formula & space group & system & measured & method & remark & computed band gap E$_{g}$ [eV] \\
\hline
V$_{2}$Si$_{2}$O$_{7}$ & Fd$\bar{3}$m, No. 227 & - & - & PBEsol & - & 0.58 \\
Ni$_{3}$Cu & Pmmn, No. 59 & - & - & HISS & - & 0.00 \\
Cs$_{2}$YbBrCl$_{3}$ & Cmcm, No. 63 & - & - & r2SCAN & doubtful: two programs disagree under PBEsol; 4f levels left out & 5.44 \\
TiSn3SSe7 & Pm & -2.4% biaxial strain in the (001) plane & - & LDA & - & 0.00 \\
Y$_{7}$Ir$_{2}$Te$_{2}$ & Imm2, No. 44 & under biaxial strain of +0.5% in the (010) plane & - & PBEsol & - & 0.00 \\
TiSn$_{3}$S$_{7}$Se & R3m, No. 160 & - & - & evGW@r2SCAN & - & 1.60 \\
AlB2-type NbB2 & P6/mmm & +2.4% biaxial strain in the (10-10) plane & unstrained NbB2 (P6/mmm): band gap 0 eV (a metal, no gap) & WC & - & 0.00 \\
BaLaFe$_{2}$O$_{6}$ & P4/mmm, No. 123 & - & - & LDA & - & 0.00 \\
Sr$_{2}$YInTe$_{4}$ & P2/m, No. 10 & - & - & B1WC & - & 0.58 \\
ScCl$_{3}$ & Pmmn, No. 59 & - & - & r2SCAN+D3(BJ) & - & 3.16 \\
LaSO & Cmce, No. 64 & - & band gap 2.56 eV (powder, diffuse reflectance) & HSE06 & - & 2.56 \\
stannite-type Cu$_{2}$CdSnTe$_{4}$ & - & +2.4% (110) biaxial strain, out-of-plane dimension fixed & - & HSE06 & - & 0.47 \\
InSbSnTe4 & - & sheet & - & HSE06@PBE & - & 0.52 \\
Cs$_{4}$AsI & R$\bar{3}$m, No. 166 & P2/m configuration, 50% heteroatomic pairs & - & r2SCAN & doubtful: the gap is so narrow that the bands may be crossed or inverted & 0.12 \\
ordered Y$_{3}$RhAl$_{2.5}$In$_{0.5}$Ge$_{2}$ & Amm2, No. 38 & - & - & HSE06 & - & 0.00 \\
Na$_{3}$Ba$_{3}$As$_{2}$Bi & P$\bar{6}$2m, No. 189 & 4.5 GPa & - & HSE06 & - & 1.33 \\
Ta$_{2}$O$_{5}$ & C2/m, No. 12 & under biaxial strain of -0.75% in the (010) plane & unstrained Ta2O5 (orthorhombic): band gap 4.1 eV & WC & - & 3.14 \\
PdAuIn & Imma, No. 74 & at the lattice parameters of NiAuIn & - & PBEsol & - & 0.00 \\
C$_{8}$H$_{7}$BrO$_{2}$ & P$\bar{1}$, No. 2 & under biaxial strain of +2% in the (001) plane & - & TPSSh & - & 3.25 \\
ordered Ga$_{0.2}$Al$_{0.8}$As & I$\bar{4}$m2, No. 119 & +2% strain along [110], no Poisson relaxation & - & vdW-DF & - & 1.58 \\
C$_{3}$IN & P2$_{1}$/m, No. 11 & - & - & HSE06+D3 & - & 4.36 \\
purple plague (AuAl$_{2}$) & - & - & band gap 0 eV (a metal, no gap) & HSEsol & - & 0.00 \\
WMnFeGa & P$\bar{4}$2m, No. 111 & - & - & r2SCAN & - & 0.00 \\
orthorhombic Sn$_{4}$Mn$_{4}$YLa$_{2}$ & Immm & at a pressure of 4 GPa & - & PBEsol+DMFT & not the ground state & 0.00 \\
Ca$_{2}$MnBr$_{6}$ & R$\bar{3}$, No. 148 & - & - & PBEsol+U+SOC & - & 3.89 \\
C$_{46}$H$_{26}$Br$_{6}$N$_{8}$O$_{12}$ & P$\bar{1}$, No. 2 & 1.5 GPa & - & HSE06+D3(BJ) & - & 2.24 \\
Pt$_{3}$Hg$_{5}$ & Cmmm, No. 65 & at the lattice parameters of Pt$_{3}$Ag$_{5}$ & - & LDA & - & 0.00 \\
HgGe$_{2}$SnSe$_{4}$ & Cmmm, No. 65 & at the lattice parameters of HgGe$_{2}$SnS$_{4}$ & - & r2SCAN & - & 0.00 \\
LiIO$_{3}$ & P6$_{3}$, No. 173 & uniaxially strained by +2% along [0001] & unstrained LiIO3 (P63): band gap 4.0 eV (298 K) & LDA & - & 2.62 \\
KNiO$_{6}$I & P312, No. 149 & uniaxially strained by +2.4% along [0001] & - & PBEsol & - & 1.26 \\
C$_{7}$H$_{8}$Se & P2$_{1}$, No. 4 & 1 GPa & - & rVV10 & - & 2.83 \\
CrVF6 & R-3 & - & - & HSE06 & - & 3.69 \\